Simulation summary

When rhombohedral Li2Mn3SeO8 (R-3m) is calculated with DFT (r2SCAN), the maximum local spin moment is 3.950 Bohr magnetons.
We ran DFT (PBE) on Sc6Fe2Sn (Immm) and found that its maximum local spin moment is 0.450 Bohr magnetons.
When monoclinic BaSrCoO3 (C2/c) is calculated with PBE+U, the maximum local spin moment is 2.560 Bohr magnetons.
We ran DFT (PBE) on hexagonal Ni6B2Pb5 (P-62m) and found that its maximum local spin moment is 0.000 Bohr magnetons.
We ran DFT (r2SCAN) on tetragonal LaTiAl2O6 (I-42m) and found that its maximum local spin moment is 0.892 Bohr magnetons.
We ran PBE+U on LuEu2Rh2Si3 (Cmcm) and found that its maximum local spin moment is 6.710 Bohr magnetons.
When orthorhombic TiMnO4 (Cmmm) is calculated with LAK, the maximum local spin moment is 2.859 Bohr magnetons.
When Cd3ZnCrO6 (Cc) is calculated with PBE+U, the maximum local spin moment is 2.170 Bohr magnetons.
We ran DFT (PBE) on cubic La2FeAlO6 (Fm-3m) and found that its maximum local spin moment is 4.015 Bohr magnetons.
We ran DFT (r2SCAN) on K2Pd3CrO6 (R-3m) and found that its maximum local spin moment is 2.770 Bohr magnetons.
We ran DFT (PBE) on monoclinic CsCrP2Te7 (C2) (-2% uniaxial strain along [100]) and found that its maximum local spin moment is 2.840 Bohr magnetons, its strain energy per atom is 1.442 meV/atom and its tension-positive uniaxial stress is -0.562 GPa.
When cubic Ta3Fe3C (Fd-3m) is calculated with DFT (PBE), the maximum local spin moment is 2.030 Bohr magnetons.
We ran DFT (r2SCAN) on orthorhombic NaCoZrF7 (Cmcm) and found that its maximum local spin moment is 2.760 Bohr magnetons.
We ran DFT (PBEsol) on tetragonal Ba2FeNbO6 (I4/mmm) and found that its maximum local spin moment is 3.905 Bohr magnetons and its relative energy vs. the P4/mmm ordering with 33% heteroatomic pairs is -7.526 meV/atom.
We ran vdW-DF2 on rhombohedral InCrO3 (R3c) (+1% biaxial strain in the (10-10) plane) and found that its maximum local spin moment is 2.817 Bohr magnetons. As measured, InCrO3 (Pnma) has an ordered moment of 2.5 μB (for Cr, at 1.5 K, by neutron diffraction, on a polycrystal).
We ran DFT (r2SCAN) on cubic TlFeSiO4 (P2_13) and found that its maximum local spin moment is 4.080 Bohr magnetons.